Calculated properties

PBE+D3(BJ) run on AsGa, uniaxial strain ∥ [110]: +3%, transverse dimensions constant (remark: doubtful: the gap is so narrow that the bands may be crossed or inverted) finished: computed min. direct gap = 0.135 eV [measured: unstrained AsGa (F-43m): band gap 1.43 eV (bulk)]
DFT-PBE run on PbZrO3 in P4mm finished: computed min. direct gap = 2.664 eV
PBE0 run on Cl6Cs2GaLi in Fm-3m, no. 225, external pressure of 4 GPa finished: computed min. direct gap = 4.888 eV
GW (G0W0@PBEsol) run on wurtzite FLi finished: computed min. direct gap = 12.04 eV [measured: FLi (Fm-3m): band gap 14.2 eV]
r2SCAN+D3(BJ) run on trigonal Se, +2% (0001) biaxial strain finished: computed min. direct gap = 1.490 eV [measured: unstrained Se (P3221): smallest direct gap 1.95 eV (at an unstated temperature)]
DFT-PBE run on LiScF4 in R-3m finished: computed min. direct gap = 5.886 eV
GW (G0W0@PBE) run on BiMg2Rb2Sb in P4mm, no. 99, ε_[001] = +1%, uniaxial finished: computed min. direct gap = 0.958 eV
PBE+D3(BJ) run on ordered MoS0.75Se1.25 in Pm, no. 6, ε_[100] = -0.5%, uniaxial finished: computed min. direct gap = 1.135 eV
DFT (LDA) run on ordered Sn0.625Ge0.375O in Imm2, no. 44, +0.75% (001) biaxial strain finished: computed min. direct gap = 0.654 eV
r2SCAN+D3(BJ) run on Al2LaO6Y in I-42m, no. 121, +3% equibiaxial strain in (100), other strain components zero finished: computed min. direct gap = 3.966 eV
DFT (LDA) run on AlN3ScY in Cm, no. 8, ε_[010] = +1%, uniaxial finished: computed min. direct gap = 0.835 eV
DFT (LDA) run on CaCl2, two-dimensional structure, +3% in-plane uniaxial strain perpendicular to the shortest lattice vector finished: computed min. direct gap = 5.803 eV
DFT-HSE06 run on HfTiAs2Br2, sheet, +4% biaxial strain in its plane finished: computed min. direct gap = 2.385 eV
rSCAN run on AlAs3Ga2 in Imm2, no. 44 finished: computed min. direct gap = 1.403 eV
GW (G0W0@PBE) run on zinc blende Si0.5Ge0.5, +2.25% [110]/[001] shear strain finished: computed min. direct gap = 2.397 eV
PBE0@PBE run on Ag3AuI4 in P3m1, no. 156, -1.5% equibiaxial strain in (0001), other strain components zero finished: computed min. direct gap = 2.506 eV